crystal; space group; case; functional; remark; cell volume per atom [Å³ per atom]; experiment
RuZrHf2N4; Pmmm; (001) plane strained biaxially by +0.8%; PET-MAD-S 1.6 (machine-learned potential); -; 11.4; -
CoZnO2; P3m1; -3% biaxial strain in the (0001) plane; rigid-ion Morse (force field); not the ground state; 11.5; -
AlGa2As3; Imm2; (001) plane strained biaxially by -2%; DFT (PBEsol); -; 22.3; -
NiPdGeSi; P2_1/m; -; DFT (PBE); -; 14.5; -
BaZnF4; R-3m; -; DFT (PBE); -; 15.8; BaZnF4 (Cmc21): volume = 14.79 Å³/atom (10 K, diffraction)
ideal beta-cristobalite GeO2; Fd-3m; -; DFT (PBEsol); -; 20.9; GeO2 (P42/mnm): volume = 9.23 Å³/atom (diffraction)
O3-NaCoO2; R-3m; -; PBE+U; -; 9.7; -
ZrSi3O8; R3m; -; DFT (PBE); -; 20.2; -